Calculated properties

[PBEsol+DMFT] (10-10) Ag2Cr2TiSe6 surface (P-31m), thickness t = 16.3 Å: computed band gap = 0.00 eV
[HSE06+D3(BJ)] TiS2 (titanium disulphide) (R3m), 2D sheet, 5L: computed band gap = 0.70 eV [lab value: TiS2 (P-3m1): band gap 1.0 eV (film, 1 layer, ARPES)]